First-principles data

| Formula | Space group | Case | Method | Remark | Result | observed |
|---|---|---|---|---|---|---|
| Ni4SnY | Cmmm, orthorhombic | - | DFT (r2SCAN) | - | density 8.166 g/cm³; mean distance to the nearest neighbour 2.524 Å; lattice constant a 5.010 Å; lattice constant b 8.813 Å; lattice constant c 4.075 Å; mean distance from the Sn site to its 8 nearest neighbours 2.572 Å | - |
| FeSi-type RuSi | P213 | +3% uniaxial strain along [001], other dimensions held | DFT (PBEsol) | without LO-TO splitting | top optical phonon 435 cm⁻¹ | - |
| Ni3Sn | P63/mmc | -2.4% uniaxial strain along [1-100] | DFT (PBEsol) | without LO-TO splitting | top optical phonon 281 cm⁻¹ | - |
| As2In3NaTe2 | P-4m2, tetragonal | - | DFT (r2SCAN) | - | lowest optical phonon at the zone centre (negative if imaginary) 26.56 cm⁻¹ | - |
| Br2Cl4GaGeRb | C2, monoclinic | - | PBEsol+D3(BJ) | - | mean electron mass 2.61 electron masses | - |
| Mg5O6Zn | P31m, trigonal | - | rigid-ion Morse (force field) | - | energy of mixing from ZnO and MgO in the P63mc structure -0.374 meV/atom | - |
| AlLaO3 | Imma, orthorhombic | - | r²SCAN+D3(BJ)-ATM | - | volume 10.8 Å³ per atom | AlLaO3 (Pm-3m): volume 11.11 Å³/atom (diffraction) |
| CoCu2IrS4 | Pm, monoclinic | - | r²SCANh | doubtful | volume 17.3 Å³ per atom | - |
| HTeY | P-6m2, hexagonal | - | PBEsol+SOC | - | hole mass (harmonic mean over directions) 0.179 m_e | - |
| Ge9Si | I-4m2, tetragonal | +1.6% [110] uniaxial strain | PET-OMAD-S (machine-learned potential) | - | lowest optical phonon at the zone centre (negative if imaginary) 60.18 cm⁻¹ | - |
| CrNY2 | C2/m, monoclinic | - | DFT (r2SCAN) | - | net moment 0.77 μB per atom | - |
| AgBiIn2NiSb | C2, monoclinic | at 4 GPa | PBEsol+DMFT | - | largest lasting moment of a d shell in the paramagnet 0.045 μB; largest instantaneous moment of a d shell 0.957 μB; mass enhancement of the quasiparticles 1.116 | - |
| MgZnO2 | P4/mmm | -1% uniaxial strain along [110] | DFT (r2SCAN) | - | mean transverse strain 0.319 % | - |
| Br2LiRb | Immm, orthorhombic | uniaxial strain ∥ [100]: +1.5%, transverse dimensions constant | DFT (r2SCAN) | - | energy relative to the unstrained cell 0.653 meV/atom; uniaxial stress, positive in tension 0.437 GPa | - |
| In2S3 | C2/m, monoclinic | - | HSE06+D3(BJ) | without LO-TO splitting | top optical phonon 385 cm⁻¹ | In2S3 (tetragonal defect spinel, I41/amd): highest zone-centre phonon 367 cm⁻¹ (Raman scattering) |
| AlNiZnZr | P-3m1, trigonal | - | PET-OMat-S (machine-learned potential) | - | lowest optical phonon at the zone centre (negative if imaginary) 111.0 cm⁻¹ | - |
| GaIn3S2Se2 | R3m, rhombohedral | +1% isotropic strain within the (0001) plane | HSE06+D3(BJ) | - | volume 25.9 Å³ per atom | - |
| BeGeAs2 | I-42d | - | PBEsol on HSE06 bands + spin-orbit coupling | - | electron mobility at 300 K (mean over directions) 449.0 cm²/(V s); electron mobility at 300 K (in the basal plane) 541.2 cm²/(V s); electron mobility at 300 K (along c) 264.5 cm²/(V s); hole mobility at 300 K (mean over directions) 713.4 cm²/(V s); hole mobility at 300 K (in the basal plane) 753.7 cm²/(V s); hole mobility at 300 K (along c) 632.7 cm²/(V s) | - |
| CoNiZr2 | P21/m, monoclinic | -0.5% isotropic strain within the (001) plane | DFT (PBEsol) | - | computed band gap 0.00 eV | - |
| Ca2O3V | Immm, orthorhombic | -1.6% [010] uniaxial strain | hybrid DFT (HSE06) | - | computed band gap 3.55 eV | - |
| AuGaTe2 | P1, triclinic | - | PET-OMat-S+D3(BJ) (machine-learned potential) | - | volume 28.1 Å³ per atom | - |
| CaRaSe2 | R-3m, rhombohedral | - | DFT (r2SCAN) | - | density 5.389 g/cm³; mean distance to the nearest neighbour 3.131 Å; lattice constant a 4.502 Å; lattice constant c 22.33 Å; mean distance from the Ca site to its 6 nearest neighbours 3.058 Å | - |
| BaNbO6Sb | Cm, monoclinic | - | DD-r²SCANH | - | computed band gap 5.89 eV | - |
| K2SnSrTe4 | I-42m, tetragonal | - | hybrid DFT (HSE06) | - | computed smallest direct gap 1.799 eV | - |